Calculated properties

r²SCAN gives RbGe3VO9 (P-6c2) a net magnetization of 0.00 μB per atom.

MACE-MPA-0 (machine-learned potential) gives Sn2Cu3Ni3 (Pm) (-2% uniaxial strain along [001]) an average volume per atom of 13.5 Å3/atom.

MACE-MPA-0 (machine-learned potential) predicts that zinc-blende InAs (-4.5% biaxial strain in the (001) plane) (remark: without LO-TO splitting) has a highest optical phonon frequency at Γ of 221 cm-1. Measurements on unstrained InAs (F-43m) find a highest zone-centre phonon of 214.8 cm⁻¹.

GGA-PBEsol predicts that Pd10YNa (P6/mmm) has a formation energy per atom of -0.22 eV per atom.

DFT-LDA predicts that ReVSe4 (P-6m2) (on the lattice of MoReSe4) has a net magnetization of 0.00 μB per atom.

HSE gives α-cristobalite SiO2 (P4_12_12) a calculated direct band gap of 7.633 eV. Experiment gives SiO2 (P42/mnm) an optical gap of 8.75 eV (single crystal, 290 K, optical absorption threshold).

MS2 predicts that chalcopyrite BeGeAs2 has a calculated band gap of 0.98 eV.

PET-OMAD-S (machine-learned potential) gives Li2HfMoO6 (R3) an elastic stiffness coefficient c44 of 69.08 GPa, a ν_H of 0.241, a longitudinal sound velocity v_l (polycrystalline) of 5.737 km s⁻¹, a transverse elastic wave velocity in the polycrystal of 3.349 km s⁻¹ and a Debye temperature from elastic wave velocities of 504.5 K.

SevenNet-0 (machine-learned potential) predicts that AlSc3O6 (R3) has an elastic stiffness coefficient c44 of 88.89 GPa, a ν_H of 0.298, a longitudinal sound velocity v_l (polycrystalline) of 8.723 km s⁻¹, a transverse elastic wave velocity in the polycrystal of 4.679 km s⁻¹ and a Debye temperature from elastic wave velocities of 697.9 K.

MACE-MPA-0 (machine-learned potential) gives Ta3NbO10 (Pm) a formation energy per atom of -2.96 eV per atom.

HSE06@PBE predicts that BNO4 (P3121) has a calculated direct band gap of 7.942 eV.

GGA-PBEsol predicts that Sc2AlN3 (P-3m1) (-1% uniaxial strain along [11-20]) has a calculated direct band gap of 1.141 eV.

SevenNet-0 (machine-learned potential) predicts that NbZrO4 (P-4m2) (+1.2% biaxial strain in the (001) plane) has an average volume per atom of 11.6 Å3/atom.

r²SCAN gives Sn2Cu3Ag3 (Pm) (+0.8% biaxial strain in the (001) plane) a lattice parameter a of 4.899 angstrom, a b of 4.473 angstrom, a lattice parameter c of 6.090 angstrom, a density of 9.357 g/cm3, a mean nearest-neighbour distance of 2.704 angstrom and a minimum first-shell coordination distance d_min of Cu of 2.595 angstrom.

MACE-MPA-0 (machine-learned potential) predicts that cubic perovskite ZrSrO3 has an average volume per atom of 14.8 Å3/atom. In experiments on ZrSrO3 (Pnma), the volume is 13.79 Å³/atom (diffraction).

r2SCAN+D3(BJ)-ATM gives GaAlInYO6 (R3) a conduction-band effective mass of 0.36 m0.

GGA-PBEsol predicts that Nb3P (I-42m) (at 20 GPa) has a volumetric strain of -7.905 %.

GGA-PBE gives SnSi3Ge4 (Pmm2) (+2% biaxial strain in the (001) plane) an average volume per atom of 24.4 Å3/atom.

GGA-PBE gives Ta2O5 (Cmmm) (-1% uniaxial strain along [010]) an average volume per atom of 14.1 Å3/atom. Experimentally, unstrained Ta2O5 (Pmmm) has a volume of 12.73 Å³/atom (diffraction).

GGA-PBE predicts that Zn2CdMg2O5 (R3m) has a formation energy per atom of -1.80 eV per atom.

PBE+U predicts that NbVSr4O8 (Cmmm) has a net magnetization of 0.00 μB per atom.

MACE-MPA-0 (machine-learned potential) predicts that Co2RhNi (R-3m) has a G_VRH of 106.8 GPa, an aggregate Young's modulus Y (VRH) of 272.7 GPa, an elastic stiffness coefficient c11 of 386.5 GPa, an elastic stiffness coefficient c12 of 142.8 GPa, an elastic stiffness coefficient c13 of 108.2 GPa and an elastic stiffness coefficient c33 of 351.2 GPa.

PBE+D3(BJ) predicts that β-GaSe (P6_3/mmc) (-1% biaxial strain in the (0001) plane) (remark: without LO-TO splitting) has a highest optical phonon frequency at Γ of 308 cm-1. When unstrained GaSe (hexagonal layered (beta), P63/mmc) is measured, the highest zone-centre phonon is 306.4 cm⁻¹ (single crystal, Raman scattering).

PBE+D3 predicts that ZnMgCd2Te4 (P222_1) has a calculated band gap of 1.29 eV.

GW (G0W0@PBE) predicts that Al2CS (P3m1) has a calculated direct band gap of 3.156 eV.

r2SCAN+rVV10 predicts that NiCo2Fe (C2/m) (+3% uniaxial strain along [010]) has an average volume per atom of 11.0 Å3/atom.

GGA-PBEsol predicts that Fe2Ni (Cmme) has an average volume per atom of 10.8 Å3/atom.

GGA-PBEsol predicts that Ti5Nb2NiSi8 (Pm) (-1% biaxial strain in the (001) plane) has an average volume per atom of 14.4 Å3/atom.

DFT-LDA gives Ge2SbBiTe5 (P3m1) a directional harmonic mean hole mass ⟨1/m_h*⟩⁻¹ of 0.064 m0.

GGA-PBEsol predicts that MnFePt3Ni3 (Pmm2) has a net magnetization of 1.21 μB per atom.

revPBE predicts that Hf2SrBaO6 (P4/mmm) has a calculated direct band gap of 3.990 eV.

r²SCAN predicts that cotunnite (PbCl2) (Pnma) has an average volume per atom of 26.6 Å3/atom. Experiment gives it a volume of 25.91 Å³/atom (diffraction).